{"compound": "magnesium cadmium zinc telluride Mg3CdZn2Te6", "space_group": "P3m1", "method": "DFT (r2SCAN)", "harmonic mean of the directional hole effective masses [m₀]": 0.404}
{"compound": "lutetium gadolinium carbide Lu2Gd2C7", "space_group": "P21/c", "method": "PBE+U", "length of lattice vector a [angstrom]": 3.680, "b [angstrom]": 13.73, "unit-cell parameter c [angstrom]": 6.504, "conventional unit cell angle β [deg]": 106.3}
{"compound": "Pb2ZrSnO6", "space_group": "R3m", "system": "+1.6% biaxial strain in the (0001) plane, other dimensions held", "method": "DFT-LDA", "electron effective mass [m₀]": 0.36}
{"compound": "InTe", "space_group": "R3m", "system": "on the lattice of InSe", "method": "PET-MAD-S 1.6+D3(BJ) (machine-learned potential)", "remark": "without LO-TO splitting", "maximum zone-center phonon frequency (no LO-TO splitting) [cm^-1]": 246}
{"compound": "niobium tin sulfide NbSnS2", "space_group": "P63/mmc", "system": "at 4.5 GPa", "method": "DFT (r2SCAN)", "atomic volume [Å^3/atom]": 20.0, "measured": "NbSnS2 (P63/mmc) at ambient pressure: volume 20.78 Å³/atom (diffraction)"}
{"compound": "magnesium hafnium oxide MgHfO3", "space_group": "I4/mcm", "method": "DFT-LDA", "remark": "without LO-TO splitting", "maximum zone-center phonon frequency (no LO-TO splitting) [cm^-1]": 935}
{"compound": "TaMoS2Se2", "space_group": "P-6m2", "system": "-1.2% biaxial strain in the (0001) plane", "method": "PBE+D3(BJ)", "length of lattice vector a [angstrom]": 3.250, "unit-cell parameter c [angstrom]": 12.35, "volumetric mass density [g cm⁻³]": 7.332, "avg. NN distance r_NN [angstrom]": 2.488, "minimum distance from Mo to its nearest neighbors [angstrom]": 2.520, "maximum distance from Mo to its first-shell neighbors [angstrom]": 2.520}
{"compound": "intermetallic Ag2CuSn", "space_group": "P3m1", "method": "PET-OMat-S (machine-learned potential)", "atomic volume [Å^3/atom]": 18.6}
{"compound": "rock-salt CTa", "space_group": "Fm-3m", "method": "DFT (r2SCAN)", "atomic volume [Å^3/atom]": 11.1, "measured": "volume 11.04 Å³/atom (diffraction)"}
{"compound": "thortveitite-type As2Mg2O7", "space_group": "C2/m", "method": "HSE06@PBE", "calculated E_g [eV]": 5.41}
{"compound": "Cd3S2Te", "space_group": "P3m1", "method": "PET-OMat-S (machine-learned potential)", "formation energy per atom [eV atom⁻¹]": -0.54}
{"compound": "potassium lanthanum titanium oxide KLaTi2O6", "space_group": "Pmm2", "method": "DFT (r2SCAN)", "remark": "doubtful: it includes the strain energy of another functional's geometry", "formation energy per atom [eV atom⁻¹]": -3.38}
{"compound": "α-quartz O2Si", "space_group": "P3221", "system": "+2% (0001) biaxial strain", "method": "PBEsol+D3(BJ)", "atomic volume [Å^3/atom]": 12.8, "measured": "unstrained O2Si (P3221): volume 12.56 Å³/atom (diffraction)"}
{"compound": "intermetallic Ru2Ir2Cu3Al7", "space_group": "P4mm", "system": "ε_biax = +2.4% in the (100) plane, all other strains zero", "method": "DFT (PBE)", "avg. NN distance r_NN [angstrom]": 2.610, "minimum distance from Ir to its nearest neighbors [angstrom]": 2.592, "maximum distance from Ir to its first-shell neighbors [angstrom]": 3.092}
{"compound": "intermetallic CoAgAl2", "space_group": "P4/mmm", "method": "PET-OMat-S (machine-learned potential)", "remark": "without LO-TO splitting", "maximum zone-center phonon frequency (no LO-TO splitting) [cm^-1]": 321}
{"compound": "indium aluminum arsenide In2Al3As5", "space_group": "C2", "system": "+1% (001) biaxial strain", "method": "HSE06@PBE", "calculated E_g [eV]": 1.34}